SevenNet-l3i5 (machine-learned potential) run on KLi2Sb (Fm-3m) (remark: without LO-TO splitting) finished: highest optical phonon frequency at Γ = 210 1/cm
AM05 run on TiRuAl intermetallic (No. 63) finished: formation energy = -0.5 eV/atom
DFT (r2SCAN) run on titanium monoselenide (TiSe) (No. 194), +0.5% uniaxial strain parallel to [0001] finished: atomic volume = 17 Å³ per atom; vs observed: unstrained TiSe (P63/mmc): volume 17.06 Å³/atom (diffraction)
SevenNet-l3i5 (machine-learned potential) run on calcium metatantalate (CaTa₂O₆) (No. 12) finished: G_Hill = 48.96 GPa, Hill Young's modulus EH = 125.4 GPa, isotropic Poisson ratio (VRH) = 0.281, polycrystalline longitudinal elastic wave velocity vl = 4.979 km/s, shear sound speed (polycrystalline) = 2.750 km/s, Debye temperature (elastic) = 376.8 K
DFT-LDA run on Sn₂S₂SeTe (No. 156), -0.5% uniaxial strain parallel to [1-100] finished: average DOS within approximately ±0.2 eV of the Fermi level = 0.236 states/eV per atom
r²SCAN+rVV10 run on Hf₃S₂Se₂Te₂ (No. 156) finished: atomic volume = 26 Å³ per atom
DFT (r2SCAN) run on CoCu₅ intermetallic (No. 123) finished: total magnetic moment per atom = 0.3 μ_B/atom
hybrid DFT (HSE06) run on CuS (P63mc), +2.4% biaxial strain in the (0001) plane finished: computed Eg = 0.0 eV
DFT (r2SCAN) run on Co2NiAl3 (C2/m) (remark: without LO-TO splitting) finished: highest optical phonon frequency at Γ = 416 1/cm
PET-OMAD-S (machine-learned potential) run on calcium aluminum antimonide CaAlSb (No. 139) (remark: without LO-TO splitting) finished: highest optical phonon frequency at Γ = 263 1/cm
hybrid DFT (HSE06) run on MnBiSbO6 (P312) (remark: doubtful: the cell and its end members may not have kept one structure) finished: excess enthalpy over a mechanical mixture of P-31m MnSb₂O₆ and P-31m MnBi₂O₆ = 6.385 meV per atom
SevenNet-0 (machine-learned potential) run on C49 TiSi2 (Cmcm), +2% biaxial strain in the (100) plane, other dimensions held (remark: without LO-TO splitting) finished: highest optical phonon frequency at Γ = 325 1/cm